## ordered Ga0.6Al0.4Sb (C2, No. 5)
DFT (PBE) results
formation energy per atom: -0.16 eV/atom

## Ti4Co5Ni (P4/mmm, No. 123), +2.4% [100] uniaxial strain, lateral dimensions fixed
DFT (PBE) results
remark: doubtful: the run may have ended in a false, metastable or unconverged electronic or spin state
density of states within about 0.2 eV of the Fermi energy: 1.286 states/eV per atom
spin polarisation of the electronic states near the Fermi level: -25.00 %
maximum atom-resolved spin moment: 0.758 μB
strain energy: 11.29 meV atom⁻¹
uniaxial stress (tension positive): 5.006 GPa

## Sb2SeTe2, atomically thin sheet
WC results
remark: without LO-TO splitting
top zone-centre optical mode: 187 cm⁻¹

## ordered GaP0.4As0.6 (Imm2, No. 44)
WC results
formation energy per atom: -0.35 eV/atom

## ZrSnS2Se2 (P3m1)
LDA (VWN) results
hole effective mass m_h* harmonically averaged over directions: 0.294 m₀

## AuCuSn2 (P-3m1, No. 164)
DFT (PBE) results
density of states within about 0.4 eV of the Fermi energy: 0.326 states/eV per atom

## HfZr2SiO8 (Pm, No. 6)
rSCAN results
hole effective mass m_h* harmonically averaged over directions: 2.139 m₀

## SnCuO2 (P4mm, No. 99)
vdW-DF results
atomic volume: 17.2 Å^3/atom

## anti-CdI2-type tantalum hemicarbide
WC results
density of states within about 0.2 eV of the Fermi energy: 0.233 states/eV per atom
avg. Fermi velocity v_F: 4.397 10⁵ m/s

## GeS (germanium monosulfide), atomically thin sheet, under an in-plane biaxial strain of -2.4%
DFT-LDA results
hole effective mass m_h* harmonically averaged over directions: 0.567 m₀

## InGaPAs (R3m), -2.4% biaxial strain in the (0001) plane
PET-MAD-S 1.6 (machine-learned potential) results
remark: without LO-TO splitting
top zone-centre optical mode: 326 cm⁻¹

## BaGaGeH (P3m1, No. 156), +3% isotropic strain within the (11-20) plane
PET-OMat-S (machine-learned potential) results
atomic volume: 22.8 Å^3/atom

## SnBiSbTe4, sheet, +3% biaxial strain in its plane
PBE0@PBE results
ionisation energy: 5.80 eV

## ordered YIn0.5Ga0.5O3 (P-6m2, No. 187), under uniaxial strain of +1% in the [11-20] direction
DFT (PBEsol) results
electron effective mass: 0.37 m₀

## PbGe9 (Imm2, No. 44), under uniaxial strain of -4.5% in the [100] direction
DFT (PBEsol) results
density of states within about 0.2 eV of the Fermi energy: 0.111 states/eV per atom
strain energy: 14.71 meV atom⁻¹
uniaxial stress (tension positive): -3.975 GPa

## LiMnVF6 (P42nm, No. 102), -2.25% isotropic strain within the (110) plane
DFT (PBEsol) results
calculated electronic band gap: 0.00 eV

## Ba3SO6, atomically thin sheet
DFT (PBE) results
remark: doubtful
hole effective mass m_h* harmonically averaged over directions: 1.906 m₀

## In2Te3 (P3m1)
DFT (PBE) results
remark: doubtful: it includes the strain energy of another functional's geometry
energy difference ΔE with respect to the Imm2 phase: 196.0 meV atom⁻¹

## ordered Mg0.5Zn0.5SiAs2 (I-4, No. 82), under uniaxial strain of -3.6% in the [110] direction
DFT (r2SCAN) results
calculated electronic band gap: 1.43 eV

## Ta2Si (P-3m1)
DFT (PBEsol) results
volumetric mass density: 12.54 g/cm^3
avg. NN distance r_NN: 2.556 Å
lattice parameter a: 3.290 Å
c lattice constant: 5.511 Å
average Si-site bond length (6 nearest neighbors): 2.556 Å
experiment: Ta2Si (I4/mcm): density = 13.54 g/cm³ (X-ray)

## ordered KCl0.5Br0.5 (P4/mmm, No. 123)
DFT (r2SCAN) results
volumetric mass density: 2.384 g/cm^3
avg. NN distance r_NN: 3.230 Å

## ordered Sc0.8Al0.1In0.1N (R-3m, No. 166)
PET-OMAD-S (machine-learned potential) results
remark: without LO-TO splitting
top zone-centre optical mode: 659 cm⁻¹

## ordered W0.5Mo0.5 (Cmmm, No. 65), under uniaxial strain of +1.6% in the [001] direction
PET-OMat-S (machine-learned potential) results
remark: without LO-TO splitting
top zone-centre optical mode: 232 cm⁻¹

## AgV6O15F (Amm2, No. 38)
PBE+U results
net spin moment: 0.00 μ_B/atom

## Ni2MnIn (Fm-3m)
DFT (PBE) results
net spin moment: 1.06 μ_B/atom
experiment: saturation moment per atom = 1.085 μB (low-temperature magnetization)

## Ti3PtSi4 (Pm, No. 6), under uniaxial strain of -3% in the [001] direction
DFT (r2SCAN) results
atomic volume: 14.6 Å^3/atom

## alumotantite (aluminum tantalate), +0.8% isotropic strain within the (010) plane
DFT (PBEsol) results
atomic volume: 10.1 Å^3/atom
experiment: unstrained AlTaO4 (Pbcn): volume = 10.06 Å³/atom (diffraction)

## PbBr2 (lead bromide) (R-3m, No. 166)
DFT (PBE) results
remark: doubtful
hole effective mass m_h* harmonically averaged over directions: 0.963 m₀

## ordered Hf0.25Zr0.75Se2 (Cmmm, No. 65)
revTPSS results
density of states within about 0.4 eV of the Fermi energy: 0.629 states/eV per atom

## ordered Si2.5Ge0.5C2 (Cm, No. 8)
PET-OMAD-S (machine-learned potential) results
bulk modulus B_0: 174 GPa

## Ge2SbGaTe5 (P3m1, No. 156), -3% isotropic strain within the (0001) plane
DFT (PBE) results
remark: doubtful
density of states within about 0.2 eV of the Fermi energy: 0.353 states/eV per atom

## BiSb5Se9, atomically thin sheet, +0.8% in-plane uniaxial strain perpendicular to the shortest lattice vector
DFT (PBEsol) results
calculated minimum direct band gap: 0.817 eV